| Crystal | Symmetry | Case | Functional | Remark | Result | lab value |
|---|---|---|---|---|---|---|
| cubic VKN₂ | Fd-3m | on the lattice of RbVN2 | SCAN+rVV10 | - | calculated electronic band gap 0.77 eV | - |
| rhombohedral Mo₃NbTa₂ | R-3m | - | PBEsol | - | mean atomic volume 17.0 Å³ per atom | - |
| orthorhombic C₂N₂S | Pbca | +3% biaxial strain in the (100) plane | r2SCAN+D3(BJ) | - | maximum distance from N to its first-shell neighbors 1.157 Å; out-of-plane strain ε⊥ for the (100) orientation -1.895 % | - |
| tetragonal ordered Ba₀.₅Sr₀.₅CoO₃ | P4/mmm | started as P4/m | revTPSS | doubtful: it includes the strain energy of another functional's geometry | structural energy difference relative to the P4/mmm form -0.01 meV/atom | - |
| orthorhombic Ta₃C₄ | Immm | on the lattice of Ta3B4 | r2SCAN | doubtful: a control may not isolate what it is meant to, or may not be quite as described | average DOS within approximately ±0.2 eV of the Fermi level 0.370 states/eV per atom | - |
| monoclinic V₂ZrS₄ | Cm | - | r2SCAN | - | S-site bond distance averaged over the first neighbor shell 2.534 Å | - |
| In3GaAs2Sb2 | Pmm2 | - | PET-OMat-S (machine-learned potential) | - | min. optical phonon freq. at Γ (imag. as negative) 37.96 cm^-1 | - |
| hexagonal Ga₂La | P6/mmm | -2% uniaxial strain along [1-100] | MS2 | - | calculated electronic band gap 0.00 eV | unstrained Ga2La (P6/mmm): band gap = 0 eV (a metal, no gap) |
| monoclinic Ni₆PdMn₂ | C2/m | - | r2SCAN | - | average DOS within approximately ±0.2 eV of the Fermi level 0.788 states/eV per atom; spin polarization P close to the Fermi level -65.50 %; highest spin moment of any atom 3.756 Bohr magnetons | - |
| SnSe2 | Pa-3 | - | r2SCAN+rVV10 | - | mean atomic volume 29.0 Å³ per atom | SnSe2 (P-3m1): volume = 25.74 Å³/atom (diffraction) |
| trigonal Ni₂Fe₇ | P-31m | - | HISS | - | average DOS within approximately ±0.2 eV of the Fermi level 0.345 states/eV per atom; spin polarization P close to the Fermi level -37.39 %; highest spin moment of any atom 3.266 Bohr magnetons | - |
| rhombohedral Pt₃Fe₃Mn₂ | R3m | - | PBEsol | doubtful: the run may have ended in a false, metastable or unconverged electronic or spin state | formation energy from the elements 0.03 eV per atom | - |
| cubic AlPtCoMn | F-43m | +1% biaxial strain in the (110) plane | PBEsol | - | average DOS within approximately ±0.2 eV of the Fermi level 0.234 states/eV per atom; mean Fermi velocity ⟨vF⟩ 6.950 10⁵ m/s; spin polarization P close to the Fermi level 85.66 %; highest spin moment of any atom 3.373 Bohr magnetons; magneto-crystalline anisotropy energy per atom (positive values indicate an easy axis) -0.054 meV/atom; magnetocrystalline anisotropy constant K (K > 0 for an easy axis) -0.659 MJ/m³ | - |
| CoPtO3 | Cmmm | - | PBEsol | - | mean atomic volume 10.4 Å³ per atom | - |
| tetragonal CrTi₈ | I4/mmm | - | rVV10 | - | average DOS within approximately ±0.2 eV of the Fermi level 1.899 states/eV per atom | - |
| orthorhombic Sn₂PdCu₄Ag | Pmm2 | - | PET-OMat-S (machine-learned potential) | - | mean atomic volume 15.6 Å³ per atom | - |
| SrBiFeTiO6 | R3 | - | TASK | not the ground state | highest spin moment of any atom 4.222 Bohr magnetons | - |
| monoclinic In₄NP₂As | Pm | -3% biaxial strain in the (100) plane | PET-OMat-S (machine-learned potential) | - | mean atomic volume 23.1 Å³ per atom | - |
| pyrite-type MgO₂ | - | - | r2SCAN+D4 | - | calculated minimum direct energy gap 4.740 eV | MgO2 (Pa-3): optical gap = 4.41 eV (nanostructure, UV-Vis absorption) |
| monoclinic Ca₄H₆BrCl | C2/m | -1.5% uniaxial strain along [010] | SevenNet-0 (machine-learned potential) | - | mean atomic volume 14.6 Å³ per atom | - |
| trigonal Ga₆NP₄As | P3m1 | at 5 GPa | PET-MAD-S 1.6 (machine-learned potential) | - | mean atomic volume 18.1 Å³ per atom | - |
| cubic AlFe₄Co₈Si₃ | Pm-3m | -3% biaxial strain in the (001) plane | PBEsol | - | mean atomic volume 10.6 Å³ per atom | - |
| monoclinic benzene (C₆H₆) | P2₁/c | at 0.5 GPa | r2SCAN+D3(BJ) | doubtful | hole eff. mass (directional harmonic avg.) 2.300 m0 | - |
| monoclinic Ni₈RhFe₃ | C2/m | - | PBEsol | - | net spin moment 1.18 μ_B/atom | - |